When 1T-titanium(IV) selenide (under biaxial strain of -1% in the (0001) plane) is calculated with r2SCAN+D3(BJ), the lowest optical phonon frequency at Γ (imaginary shown as negative) is 146.0 1/cm.
We ran GW (G0W0 from PBE) on RuFe3Si4 (R3) (+1% biaxial strain in the (0001) plane) (remark: doubtful: the step to a band edge, which was taken from another method's bands, may not hold here) and found that its calculated band gap Eg is 0.2 eV.
We ran PBEsol+D3(BJ) on Sb₂SSeI₂ (Pmn2₁) (under biaxial strain of -1% in the (001) plane) (remark: doubtful: the k-points may have missed a band edge, or a crossing of bands) and found that its calculated smallest valence-to-conduction band gap at the same k-point is 1.430 eV.
We ran DFT-LDA on B20 cobalt monogermanide (P2₁3) (external pressure of 20 GPa) (remark: without LO-TO splitting) and found that its highest-frequency Γ mode without LO–TO splitting is 345 1/cm.
We ran GGA-PBE on LaLuO₃ (lanthanum lutetium oxide) (P3m1) (under biaxial strain of +1.2% in the (0001) plane) and found that its calculated band gap Eg is 4.1 eV. In the lab, unstrained LaLuO3 (perovskite, Pnma) shows an optical gap of 5.6 eV.
We ran GGA-PBEsol on Si₄Ge₂CSn (P3m1) (P3m1 ordered phase, 27% dissimilar pairs) and found that its theoretical density is 4.101 g/cm^3, its average nearest-neighbor distance is 2.266 Å, its a-axis lattice constant is 3.787 Å and its c-axis length is 25.32 Å.
When orthorhombic ruthenium diboride (under biaxial strain of +1.6% in the (001) plane) is calculated with r²SCAN, the N(E) within ~0.2 eV of EF is 0.192 states/eV per atom, the ΔE vs. the undeformed cell is 8.702 meV per atom and the average in-plane stress (σxx + σyy)/2 (tensile > 0) is 9.487 GPa.
When BiI₃ (bismuth(III) iodide) (P3̄) is calculated with PET-OMAD-S+D3(BJ) (machine-learned potential), the mean atomic volume is 40 Å3/atom. Measurements on it find a volume of 41.94 Å³/atom (diffraction).
We ran GGA-PBEsol on KLaZr2O6 (I-42m) (-1.2% biaxial strain in the (001) plane) and found that its CBM effective mass is 1.23 m0.
We ran PET-OMat-S (machine-learned potential) on ordered PtGe₀.₅Si₀.₅ (Pmma) and found that its GH is 46.96 GPa, its E_Hill is 128.0 GPa, its isotropic Poisson ratio (VRH) is 0.363, its longitudinal sound speed in the polycrystalline material is 4.106 km/s, its polycrystalline transverse sound velocity is 1.905 km/s and its elastic Debye temperature θD is 254.8 K.
When NbTiB₄ (P6/mmm) is calculated with GGA-PBEsol, the N(E) within ~0.2 eV of EF is 0.237 states/eV per atom, the GH is 253.1 GPa, the E_Hill is 585.4 GPa, the C11 is 659.8 GPa, the C12 is 92.35 GPa and the C13 is 147.2 GPa.
When TiCoCuPt (P4mm) is calculated with PET-OMat-S (machine-learned potential), the mean atomic volume is 14 Å3/atom.
We ran PW91 on K₂Cs (P6₃/mmc) and found that its N(E) within ~0.4 eV of EF is 0.686 states/eV per atom.
When Ga₁₀Mn₂HfSr (Pmmm) is calculated with GGA-PBE, the N(E) within ~0.4 eV of EF is 0.668 states/eV per atom.
We ran GGA-PBE on Mg3Zn2O5 (R-3m) (at 8 GPa) and found that its calculated smallest valence-to-conduction band gap at the same k-point is 2.513 eV.
When BiSbSe2Te (R3m) is calculated with HSE (remark: doubtful: the step to a band edge, which was taken from another method's bands, may not hold here), the calculated smallest valence-to-conduction band gap at the same k-point is 0.153 eV. Experiment gives BiSbSe2Te (alloy, R-3m) a band gap of 0.26 eV (5 K, onset of infrared transmittance).